Calculated properties

At the revPBE level, orthorhombic lanthanum scandate (space group Pnma) shows a calculated direct band gap of 3.92 eV. Experimentally, it has a band gap of 6.0 eV (onset of optical conductivity).

According to QSGW, zinc-blende GaSb (space group F-43m) (on the r2SCAN+rVV10 structure) has a calculated direct band gap of 1.17 eV. As measured, it has a band gap of 0.72 eV (sphalerite, at Γ).

At the DFT (r2SCAN) level, C15 Ir2Lu shows a cohesive energy (Ec) of 7.07 eV per atom.

At the r²SCAN+D3 level, BaSn5 (space group P6/mmm) shows a lattice parameter a of 5.362 Å and a cell parameter along the c axis of 7.150 Å. In the lab, it shows a = 5.37, c = 7.097 Å (hexagonal, single crystal, 300 K, single-crystal X-ray diffraction).

According to r²SCAN+D4, monoclinic barium orthotitanate has a lattice parameter a of 6.128 Å, a cell length b of 7.664 Å, a cell parameter along the c axis of 11.844 Å and a β of 117.49 degrees.

According to DD-RSH-CAM with spin-orbit coupling, monoclinic copper germanium sulfide (space group Cc) (on the r2SCAN structure) has a calculated direct band gap of 1.49 eV. Measurements on it find a band gap of 1.59 eV (exciton photoluminescence).

According to HSE06, corrected for spin-orbit coupling, monoclinic Li2WO6Te (space group P2_1/c) has a calculated electronic band gap of 4.83 eV.

According to r²SCAN0, Rb4Ge(P2Se6)2 (space group Pca21) has a lattice parameter a of 14.487 Å, a cell length b of 7.511 Å and a cell parameter along the c axis of 24.529 Å. When Rb4Ge(P2Se6)2 (Pca21) is measured, a = 14.188, b = 7.357, c = 24.291 Å (293 K, diffraction, on the paper's own axes).

According to BEEF-vdW, hemimorphite (Zn4Si2O7(OH)2·H2O) has a lattice parameter a of 8.577 Å, a cell length b of 10.841 Å and a cell parameter along the c axis of 5.219 Å. Experiment gives it a = 8.367, b = 10.73, c = 5.115 Å (diffraction, on the paper's own axes).

According to optB86b-vdW, sillenite bismuth silicon oxide has an isotropic shear modulus of 34.3 GPa, an isotropic modulus of elasticity E of 87.2 GPa, a Poisson coefficient ν in the isotropic approximation of 0.271, a second-order elastic constant C11 of 129 GPa, a second-order elastic constant C12 of 30.8 GPa and a second-order elastic constant C13 of 30.8 GPa. In the lab, Bi12SiO20 (I23) shows a shear modulus of 33 GPa, a Young's modulus of 84 GPa, a Poisson's ratio of 0.28, a C11 of 129.8 GPa (cubic, single crystal, 298 K) and a C12 of 28 GPa (295 K).

At the BEEF-vdW level, orthorhombic cesium samarium cadmium selenide CsSmCdSe3 (space group Cmcm) shows a formation enthalpy of -1.39 eV per atom.

At the optB86b-vdW level, Mo3Sb7 (space group Im-3m) shows a spin magnetic moment of Mo of 0.00 μ_B.

According to r²SCAN, at 300 K with vibrations, PbHfO3 (space group Pbam) has an atomic volume of 14.2 Å^3/atom. Experimentally, PbHfO3 (Pbam) has a volume of 13.97 Å³/atom (diffraction).

At the AM05 level, TlPbI3 (space group Cmcm) shows a formation enthalpy of -0.60 eV per atom.

At the BLYP level, monoclinic iron phosphorus trisulfide (space group C2/m) (remark: it relaxed far from the starting structure) shows an atomic volume of 36.4 Å^3/atom. As measured, it has a volume of 19.57 Å³/atom (diffraction).

At the DFT (LDA) level, orthorhombic manganese(II) orthosilicate (space group Pnma) shows a formation enthalpy of -2.03 eV per atom. Experimentally, it has a formation enthalpy of -1730.5 kJ/mol (298 K).

At the revPBE level, Li3NiCoMnO6 (space group C2) shows a formation enthalpy of -1.46 eV per atom.

At the DFT (r2SCAN) level, triclinic KSbSe2 (space group P-1) shows a lattice parameter a of 6.540 Å, a cell length b of 6.522 Å, a cell parameter along the c axis of 12.517 Å, an α of 98.13 degrees, a β of 99.26 degrees and an interaxial angle gamma of 102.36 degrees.

According to revPBE, beta′-AlTiNi2 has a magnetic moment per atom of 0.00 Bohr magnetons per atom.

According to rev-vdW-DF2, argutite (germania) has a K0 of 218 GPa. As measured, it has a bulk modulus of 259 GPa (tetragonal).

At the revTPSS level, C15 V2Ta (space group Fd-3m) shows a formation enthalpy of -0.11 eV per atom.

At the revTPSS level, alpha-niobium dioxide shows a second-order elastic constant C33 of 377 GPa, a second-order elastic constant C44 of 82.4 GPa and a second-order elastic constant C66 of 48.3 GPa. Measurements on it find a C33 of 388 GPa (low-temperature phase (distorted rutile), single crystal, low temperature), a C44 of 94 GPa (295 K, ultrasonic velocities) and a C66 of 57 GPa (low-temperature phase (distorted rutile), single crystal, low temperature).

At the BLYP level, monoclinic zirconium(IV) chloride (space group P2/c) (remark: it relaxed far from the starting structure) shows a lattice parameter a of 10.786 Å, a cell length b of 12.689 Å, a cell parameter along the c axis of 6.500 Å and a β of 99.85 degrees. Measurements on it find a = 6.361, b = 7.407, c = 6.256 Å (X-ray diffraction, on the paper's own axes).

At the OFR2 level, L21 GaHfNi2 shows a lattice parameter a of 6.001 Å. As measured, it has a = 6.045 Å (diffraction).